Calculated properties

Q: What does DFT-LDA give for tetragonal AlInGa6As8 (space group I-42m) (-0.5% [100] uniaxial strain)?
A: The volume is 22.7 Å3/atom.

Task: estimate the r²SCAN result for cubic Ag2O (space group Pn-3m) (+1.6% biaxial strain in the (110) plane).
Answer: ΔE vs. the undeformed cell 0.015 meV/atom and mean biaxial stress (tension positive) 0.055 GPa

Q: What does PET-OMat-S (machine-learned potential) give for orthorhombic ordered TiSi0.5Ge0.5 (space group Pmmm) (remark: without LO-TO splitting)?
A: The highest-frequency Γ mode without LO–TO splitting is 355 cm-1.

Q: What does DFT-LDA give for tetragonal ordered CdS0.5Se0.5 (space group P-4m2)?
A: The volume is 25.3 Å3/atom.

Q: What does PET-OMat-S (machine-learned potential) give for tetragonal LiCdAsO4 (space group I-4)?
A: The bulk modulus B0 is 49 GPa.

Q: What does GGA-PBE give for rhombohedral Al8C3N4 (space group R-3m) (P = 5 GPa)?
A: The volume is 11.0 Å3/atom.
In the lab, Al8C3N4 (R-3m) at ambient pressure shows a volume of 10.93 Å³/atom (diffraction).

Task: estimate the DFT-LDA result for fluorite-type Al2Cu.
Answer: DOS within ~0.2 eV of EF 0.277 states/eV per atom and average Fermi velocity 11.48 10⁵ m/s

Q: What does PET-MAD-S 1.6+D3(BJ) (machine-learned potential) give for rhombohedral GaS (space group R-3m) (-3% [1-100] uniaxial strain)?
A: The ΔE vs. the undeformed cell is 6.482 meV/atom and the σ (uniaxial, tension positive) is -3.247 GPa.

Task: estimate the PBE+D3(BJ) result for HfSnS2Se2 (space group P2/m) (remark: without LO-TO splitting).
Answer: highest-frequency Γ mode without LO–TO splitting 307 cm-1

Q: What does r²SCAN give for La2LuAlO6 (space group C2/m) (-1.6% uniaxial strain along [001])?
A: The calculated bandgap energy is 4.31 eV.

Task: estimate the GGA-PBEsol result for CrCdSTe (space group P3m1).
Answer: volume 21.1 Å3/atom

Task: estimate the AM05 result for tetragonal Cu2CdZnO4 (space group P4/mmm).
Answer: DOS within ~0.2 eV of EF 0.487 states/eV per atom